Relaxed structures from a DFT study of In on Pb's site in PbSe (Fm-3m)

They can include metastable forms and reference structures, such as a clean host or a free molecule. Learned potentials proposed many of the starting structures, and made any amorphous part.

A periodic cell (InPb26Se27, charge -1), relaxed in DD-RSH-CAM:
54
Lattice="9.2109 0 -9.2109 0 9.2109 -9.2109 9.2109 9.2109 0" pbc="T T T"
Pb 15.377 15.371 -18.411
Pb 9.212 6.161 -15.361
Se 12.274 12.287 -15.367
Se 9.2 9.209 -15.288
Se 15.337 15.344 -15.346
Se 9.222 6.121 -12.298
Pb 6.167 6.155 -12.262
Se 6.144 9.21 -12.29
Pb 9.229 9.214 -12.281
Se 12.31 9.21 -12.315
Pb 6.16 12.271 -12.27
Se 9.224 12.296 -12.3
Pb 12.283 12.277 -12.286
Se 15.358 12.29 -12.283
Se 12.296 15.343 -12.304
Pb 9.229 15.369 -12.26
Pb 6.157 3.057 -9.212
Se 9.208 3.139 -9.22
Se 6.132 6.124 -9.208
Pb 9.219 6.147 -9.208
Se 12.29 6.121 -9.231
Pb 3.061 6.162 -9.216
Se 3.14 9.21 -9.232
Pb 6.145 9.213 -9.202
Se 9.208 9.207 -9.22
Pb 12.28 9.211 -9.223
Se 15.282 9.21 -9.207
Se 6.13 12.299 -9.207
Pb 9.21 12.275 -9.216
Se 12.289 12.296 -9.232
Se 9.212 15.281 -9.216
Pb 6.159 0.005 -6.153
Pb 9.204 3.057 -6.16
Se 3.064 6.13 -6.157
Pb 12.272 6.153 -6.154
Pb 3.05 9.215 -6.168
Pb 12.265 12.27 -6.162
Se 6.127 3.079 -6.135
Pb 6.149 6.149 -6.137
Se 9.2 6.121 -6.14
Se 6.115 9.211 -6.125
Pb 9.204 9.21 -6.147
Se 12.28 9.207 -6.148
Pb 6.138 12.278 -6.144
Se 9.2 12.295 -6.141
Pb 3.063 0.002 -3.061
Pb 0.011 3.055 -3.06
Se 3.089 3.077 -3.093
Pb 3.084 6.148 -3.067
Se 6.149 6.132 -3.071
Se 9.223 9.207 -3.148
Pb 6.172 9.215 -3.046
In 0.004 0.002 -0.001
Pb 3.052 3.056 -0.011

A periodic cell (InPb26Se27, net moment 1 μB), relaxed in HSE06:
54
Lattice="9.2109 0 -9.2109 0 9.2109 -9.2109 9.2109 9.2109 0" pbc="T T T"
Pb 12.34 12.305 -18.368
In 9.285 9.242 -18.34
Se 9.176 9.214 -15.467
Se 12.247 12.282 -15.381
Se 15.314 15.35 -15.386
Pb 6.216 9.223 -15.315
Pb 9.284 12.305 -15.306
Pb 12.352 15.364 -15.294
Se 9.159 6.144 -12.316
Se 6.09 9.211 -12.313
Se 12.225 9.213 -12.298
Se 9.157 12.277 -12.314
Se 15.297 12.282 -12.325
Se 12.231 15.354 -12.306
Pb 9.268 3.08 -12.223
Pb 6.198 6.151 -12.236
Pb 12.335 6.164 -12.223
Pb 3.116 9.223 -12.216
Pb 9.252 9.227 -12.236
Pb 6.204 12.3 -12.238
Pb 12.337 12.295 -12.227
Pb 9.271 15.377 -12.221
Se 6.093 12.271 -9.253
Se 9.164 2.939 -9.244
Pb 6.213 3.084 -9.171
Se 6.095 6.148 -9.25
Pb 3.126 6.16 -9.157
Pb 9.271 6.155 -9.164
Se 12.23 6.157 -9.236
Se 2.938 9.212 -9.232
Pb 6.181 9.223 -9.184
Se 9.16 9.197 -9.249
Se 15.373 9.208 -9.245
Se 12.23 12.276 -9.24
Pb 9.278 12.35 -9.163
Pb 6.211 15.371 -9.165
Se 9.163 15.447 -9.246
Pb 12.371 9.23 -9.144
Se 6.101 3.068 -6.182
Se 3.032 6.143 -6.164
Se 9.171 6.148 -6.18
Se 6.102 9.21 -6.185
Se 12.243 9.213 -6.173
Se 9.171 12.279 -6.181
Pb 3.139 3.086 -6.091
Pb 0.072 6.156 -6.096
Pb 6.211 6.16 -6.098
Pb 3.15 9.226 -6.077
Pb 9.294 9.229 -6.063
Pb 6.216 12.289 -6.103
Se 3.024 3.072 -3.098
Se 6.087 6.143 -3.107
Se 9.165 9.208 -3.055
Pb 6.2 9.225 -3.028
